Calculated properties

crystal & symmetry & system & measured & method & remark & result \\
\hline
Mg2CdZnO4 & #25 & - & - & PBE+D3(BJ) & - & hole effective mass mh* harmonically averaged over directions 1.279 m_e \\
Ga3InN4 & #156 & - & - & DFT (PBE) & - & average volume per atom 13.0 A^3/atom \\
CrTaTe4 & P2/m & spins alternating (100) planes & - & vdW-DF-cx & - & magnetic moment per atom 0.00 Bohr magnetons per atom \\
Sr2H2ClBr & #99 & P = 8 GPa & - & DFT (PBEsol) & - & static dielectric constant ε0 7.5 \\
RhCu2 & #164 & - & - & DFT-LDA & - & computed band gap 0.00 eV \\
NiPS3 & #12 & - & ordered moment 1.05 μB (monoclinic layered honeycomb, for Ni, quoted from earlier experiment) & DFT (PBE) & not the ground state & electronic DOS in a window of about ±0.2 eV centered on the Fermi energy 0.273 states/eV per atom; spin polarisation in the vicinity of the Fermi level -1.93 %; largest local magnetic moment (spin contribution) 1.216 Bohr magnetons \\
rhombohedral CsGeCl3 & - & under uniaxial strain of -0.75% in the [1-100] direction & - & HSE06@PBE & - & computed direct gap Eg,dir 2.755 eV \\
CuAlCl4 & Cmmm & - & - & LAK & doubtful: it includes the strain energy of another functional's geometry & enthalpy of formation -1.37 eV atom⁻¹ \\
C15 YAl2 & - & - & - & DFT (PBE) & - & electronic DOS in a window of about ±0.2 eV centered on the Fermi energy 0.588 states/eV per atom \\
CdZnS2 & #115 & - & - & DFT (r2SCAN) & - & bulk modulus B 69 GPa \\
ScBiAl2O6 & #121 & P = 7.5 GPa & - & DFT-LDA & - & a-axis lattice constant 5.075 angstrom; unit cell dimension c 7.350 angstrom; theoretical density 7.084 g/cm^3; mean NN distance 1.933 angstrom; shortest center-to-vertex distance in the O coordination polyhedron 1.838 angstrom; maximum distance from O to its first-shell neighbors 1.863 angstrom \\
W2Mo2S7Se & #6 & -1% (001) biaxial strain & - & PBE+D3(BJ) & - & a-axis lattice constant 5.435 angstrom; length of lattice vector b 3.138 angstrom; unit cell dimension c 12.33 angstrom; theoretical density 6.890 g/cm^3; mean NN distance 2.406 angstrom; shortest center-to-vertex distance in the Se coordination polyhedron 2.513 angstrom \\
Na10EuCd12 & #217 & - & - & PBE+U & - & largest local magnetic moment (spin contribution) 6.760 Bohr magnetons \\
AgI & #216 & - & - & DFT (r2SCAN) & doubtful: it includes the strain energy of another functional's geometry & relative energy vs. the P63mc polymorph -4.56 meV atom⁻¹ \\
tetragonal BaTiO3 & #99 & - & smallest direct gap 3.05 eV (tetragonal, single crystal, 298 K, from k^2 extrapolation, optical absorption edge) & GW (G₀W₀@PBEsol) & - & computed direct gap Eg,dir 3.801 eV \\
CdCuAl4O8 & #216 & - & - & DFT (PBEsol) & - & magnetic moment per atom 0.07 Bohr magnetons per atom \\
HfSnO4 & #216 & - & - & PET-OMAD-S+D3(BJ) (machine-learned potential) & - & average volume per atom 29.1 A^3/atom \\
Co6PtNi & P-6m2 & -1.6% uniaxial strain along [0001] & - & DFT (PBEsol) & - & a-axis lattice constant 5.052 angstrom; unit cell dimension c 3.967 angstrom; theoretical density 11.50 g/cm^3; mean NN distance 2.433 angstrom; shortest center-to-vertex distance in the Pt coordination polyhedron 2.509 angstrom; maximum distance from Pt to its first-shell neighbors 2.526 angstrom \\
Mo4S3Te5 & #8 & - & - & r²SCAN+rVV10 & - & hole effective mass mh* harmonically averaged over directions 1.866 m_e \\
Ge3Si3N8 & #6 & +1.6% (010) biaxial strain & - & DFT (r2SCAN) & - & effective mass of electrons 0.35 m_e \\
GeSi2 & P-3m1 & +3.6% biaxial strain in the (0001) plane & - & DFT (r2SCAN) & - & average volume per atom 22.3 A^3/atom \\
Hf2TiC3 & #139 & - & - & DFT (PBE) & - & bulk modulus B 238 GPa \\
ZrTiO4 & #119 & biaxially strained by +2% in the (001) plane, cell otherwise fixed & - & DFT (PBE) & - & effective mass of electrons 0.80 m_e \\
NbWSi & P-62m & on the lattice of NbMnSi & - & DFT (r2SCAN) & - & computed band gap 0.00 eV \\